Computed values

compound, space group, system, experiment, functional, result
NiGeRuO₅, #2, -, -, r²SCAN+U, volume 11.0 Å³ per atom
Rh2OS2, Pbcn, -, -, r²SCAN+rVV10, net moment 0.00 μB per atom
CoRhS3, R-3, "(11-26) surface, no spin", -, r2SCAN meta-GGA, surface energy 1.13 J/m²
AuCr₂SbO₄, #143, -, -, r²SCAN+U+rVV10, volume 13.5 Å³ per atom
(1̄12)-oriented SrLa₃Y₃HfO₁₂ surface, #1, -, -, r2SCAN meta-GGA, surface energy 1.22 J/m²
Zr₃NbRu₄B₈, #6, -, -, r2SCAN meta-GGA, bulk modulus 251 GPa
BaSrAuN, #63, -, -, r²SCAN+rVV10, density 7.26 g/cm³; energy above competing phases -11 meV/atom; cohesive energy 3.96 eV/atom
SrLaFeTiSiN₃, #129, "double counting: fixed, bands: pbesol, kelvin: 600", -, PBEsol+DMFT at 600 K with a fixed double counting, "magnetic ions' share of the states at the poorer edge of the gap by DMFT, taken as 0 if there is no gap or a wide band sets it 0.00 %"
CdVO₃, #74, -, CdVO3 (Pnma): volume = 13.39 Å³/atom (diffraction), r²SCAN+U, volume 13.3 Å³ per atom
Mn4Ir2AlB2, Cmmm, -, -, r2SCAN meta-GGA, largest atomic moment 3.52 μB; magnetisation 0.00 T; size of the spin polarisation at Fermi level 0.00 %; lead of parallel spins over the best other order -39 meV per magnetic atom
WMo₂N₆, #63, -, -, r2SCAN meta-GGA, volume 9.5 Å³ per atom
Mg₂InC, #65, -, -, r2SCAN meta-GGA, energy of formation 0.12 eV per atom
Sc₂SbS₅, #2, -, -, r²SCAN+rVV10, energy of formation -1.41 eV per atom
CoV₂N₃, #166, -, -, GGA-PBEsol, shear modulus 220 GPa; Young's modulus 546 GPa
TaVGe2, Cmcm, -, -, r2SCAN meta-GGA, largest atomic moment 0.97 μB; magnetisation 0.00 T; size of the spin polarisation at Fermi level 0.00 %; lead of parallel spins over the best other order -22 meV per magnetic atom
Th₄NiC₂N₂, #139, -, -, r2SCAN meta-GGA, density 11.02 g/cm³; energy above competing phases -16 meV/atom; cohesive energy 6.95 eV/atom; states at Fermi level 0.25 per eV per atom